Calculated properties

Calculations on Ac1 Ce1 Cs2 Se4 (space group No. 10) with HSE06 yield a calculated lowest direct bandgap of 3.04 eV.
With r2SCAN, we obtain for Pb2OsO5(OH) (space group Cm) a calculated lowest direct bandgap of 0.52 eV and a calculated SOC-corrected band gap of 0.24 eV.
Calculations on Tl3Sc2VS6 (space group C2/m) with HSE06 yield a calculated lowest direct bandgap of 1.23 eV and a calculated SOC-corrected band gap of 1.00 eV.
Calculations on H1 Mg2 Sb1 (space group No. 11) with HSE06 yield a calculated lowest direct bandgap of 2.32 eV, a calculated SOC-corrected band gap of 2.15 eV and a calculated smallest direct gap including spin–orbit coupling (SOC) of 2.23 eV.
Measurements on Ca2ZnN2 (crystalline Ca2ZnN2, I4/mmm) find a smallest direct gap of 1.9 eV (powder) and a band gap of 1.6 eV (powder). Calculations on Ca2ZnN2 (space group C2/m) with HSE06 yield a calculated lowest direct bandgap of 1.31 eV and a calculated SOC-corrected band gap of 1.31 eV.
With HSE06, we obtain for I1 O6 Sr1 Tm1 (space group No. 163) (remark: 4f levels left out) a calculated lowest direct bandgap of 4.69 eV, a calculated SOC-corrected band gap of 4.55 eV and a calculated smallest direct gap including spin–orbit coupling (SOC) of 4.67 eV.
With HSE06, we obtain for Gd1 O8 Rb1 W2 (space group No. 15) a calculated lowest direct bandgap of 5.20 eV and a calculated SOC-corrected band gap of 5.17 eV.
Experiment gives Cu4 S16 Sn7 (rhombohedral, R-3m) a band gap of 0.63 eV (powder, 300 K, UV-Vis diffuse reflectance). Experiment gives Cu4 S16 Sn7 (trigonal, R-3m) a band gap of 0.8 eV. Calculations on Cu4 S16 Sn7 (space group No. 160) with HSE06 yield a calculated lowest direct bandgap of 0.82 eV, a calculated SOC-corrected band gap of 0.73 eV and a calculated smallest direct gap including spin–orbit coupling (SOC) of 0.82 eV.
Calculations on F6 Pu1 Ru1 (space group No. 2) with HSE06 yield a calculated lowest direct bandgap of 2.35 eV.
With GW (G0W0@r2SCAN), we obtain for RbTbS2 (space group R-3m) (remark: 4f levels left out) a calculated lowest direct bandgap of 4.72 eV, a quasiparticle weight at the valence band maximum of 0.78 and a spectral weight of the quasiparticle peak at the CBM of 0.81.
Calculations on Ag3 Br6 Gd1 (space group No. 5) with HSE06 yield a calculated lowest direct bandgap of 3.48 eV.
With r2SCAN+rVV10, we obtain for CsLiCaCl4 (space group P21/m) a calculated lowest direct bandgap of 5.77 eV.